Computed values

When GeTe (rhombohedral, R3m) is measured, the thermal conductivity is 8 W/(m K) (300 K, total, p-type with high carrier concentration). When unstrained GeTe (R3m) is measured, the thermal conductivity is 7 W/(m K) (300 K) and the thermal conductivity is 8 W/(m K) (300 K). DFT (PBEsol) predicts that alpha-germanium monotelluride (-0.8% (10$\bar{1}$0) biaxial strain) has a frequency of the lowest Γ-point optical mode (negative values denote imaginary frequencies) of 61.88 cm⁻¹, an orientation-averaged phonon thermal conductivity at room temperature of 4.487 W/(m·K), a lattice thermal conductivity κ$_{⊥}$ (normal to c) at room temperature of 4.749 W/(m·K), a lattice thermal conductivity in the c direction at room temperature of 3.963 W/(m·K) and a κ$_{l}$,avg (300 K, no isotope scattering) of 4.590 W/(m·K).
DFT (PBEsol) gives Nb$_{4}$CN$_{3}$ (Amm2) (remark: without LO-TO splitting) a maximum zone-center phonon frequency (no LO-TO splitting) of 684 cm⁻¹.
rev-vdW-DF2 predicts that Y$_{6}$C$_{3}$SeS$_{2}$ (C2/m) (remark: doubtful: it includes the strain energy of another functional's geometry) has a ΔH$_{mix}$ relative to Y$_{2}$CS (R$\bar{3}$m) and Y$_{2}$CSe (R$\bar{3}$m) of 5.277 meV/atom.
DD-PBE0 predicts that H$_{4}$SnP$_{2}$F$_{2}$ (C2/m) ((001) biaxial strain, ε$_{∥}$ = -3%, ε$_{⊥}$ = 0) has a theoretical direct gap E$_{g}$,dir of 3.242 eV.
In the lab, CaWO4 (scheelite, I41/a) shows a highest zone-centre phonon of 912 cm⁻¹ (single crystal, Raman, Ag mode). DFT (PBEsol) gives CaWO4 (I41/amd) (remark: without LO-TO splitting) a maximum zone-center phonon frequency (no LO-TO splitting) of 960 cm⁻¹.
DFT (PBEsol) gives SrCa$_{2}$SSe$_{2}$ (Immm) (-1.2% (001) biaxial strain) a theoretical bandgap energy of 1.82 eV.
SevenNet-0 (machine-learned potential) gives CaMn$_{2}$Bi$_{2}$ (P$\bar{3}$m1) (remark: not the ground state) a mean atomic volume of 28.5 Å^3/atom.
DFT (PBEsol) predicts that HgP$_{2}$ (Pna2$_{1}$) (+0.75% axial strain in the [001] direction) has an ε$_{s}$ of 16.0.
DFT (r2SCAN) predicts that HfTi5Fe4Ni2 (I4/mmm) has an enthalpy of formation of -0.22 eV atom⁻¹.
PBEsol+D3 predicts that Te$_{2}$P$_{2}$Se (R$\bar{3}$m) has a C33 of 60.97 GPa, a C44 of 29.98 GPa and an isotropic Poisson ratio (VRH) of 0.233.
As measured, unstrained HgCdC4N4S4 (I-4) has a highest zone-centre phonon of 2120 cm⁻¹ (FTIR absorption). DFT (r2SCAN) predicts that HgCdC4N4S4 (I-4) (on the lattice of HgZnC4N4S4) (remark: without LO-TO splitting) has a maximum zone-center phonon frequency (no LO-TO splitting) of 2211 cm⁻¹.
CHGNet 0.3.0 (machine-learned potential) gives MgZnSSe (R3m) (+3% (10$\bar{1}$0) biaxial strain) a total energy per atom referenced to zero strain of 7.370 meV/atom and a mean in-plane stress σ$_{∥}$ (positive = tensile) of 1.707 GPa.
DFT (r2SCAN) gives BaAu$_{2}$ZnIn (F222) a c of 11.93 Å, a density of 9.574 g/cc, a mean NN distance of 2.904 Å and an average bond length from Zn to its 4 closest atoms of 2.752 Å.
rev-vdW-DF2 gives antimony sulfobromide (SbSBr) (P3m1) (remark: without LO-TO splitting) a maximum zone-center phonon frequency (no LO-TO splitting) of 270 cm⁻¹.
HISS gives NbRu$_{3}$ (P6$_{3}$/mmc) a mean atomic volume of 14.1 Å^3/atom.
PET-OMat-S (machine-learned potential) gives Mo$_{3}$Co$_{3}$Al$_{2}$ (R32) a bulk modulus B of 192 GPa.
DFT (r2SCAN) gives V$_{5}$Ag (Cmmm) a frequency of the lowest Γ-point optical mode (negative values denote imaginary frequencies) of 118.1 cm⁻¹.
DFT (r2SCAN) predicts that Rb$_{2}$SrSn$_{2}$Se$_{4}$ (C2/m) has an average bond length from Sn to its 3 closest atoms of 2.741 Å.
DFT (LDA) predicts that AgMnO$_{2}$ (C2/m) (+2% (100) biaxial strain) (remark: not the ground state) has an average DOS within approximately ±0.2 eV of the Fermi level of 0.275 states/eV per atom, an average band velocity magnitude at E$_{F}$ of 2.070 10⁵ m/s, a spin polarization ratio near the Fermi energy of 14.97 % and a largest local magnetic moment (spin contribution) of 3.551 Bohr magnetons.
Experiment gives Au (Fm-3m) a resistivity of 2.3 μΩ cm (298 K). DFT (PBEsol) gives Au (Fm-3m) an electrical resistivity at 300 K of 2.4 μΩ-cm.
hybrid DFT (HSE06) gives Nb$_{3}$Co$_{2}$In$_{3}$ (P$\bar{6}$2m) an average DOS within approximately ±0.2 eV of the Fermi level of 0.306 states/eV per atom, a spin polarization ratio near the Fermi energy of 31.09 % and a largest local magnetic moment (spin contribution) of 1.625 Bohr magnetons.
hybrid DFT (HSE06) gives Y$_{3}$Co$_{2}$Ga (P4/mmm) (-1.5% (001) biaxial strain) (remark: doubtful) a magnetization M of 0.24 μ_B/atom.
DFT (LDA) predicts that W$_{3}$Fe$_{5}$ (P4/mmm) (pressurized to 1.5 GPa) has a mean atomic volume of 12.2 Å^3/atom.
DFT (r2SCAN) predicts that Ca$_{2}$AlO$_{4}$ (I4/mmm) has a cell length a of 3.679 Å, a c of 11.82 Å, a density of 3.551 g/cc and a mean NN distance of 1.990 Å.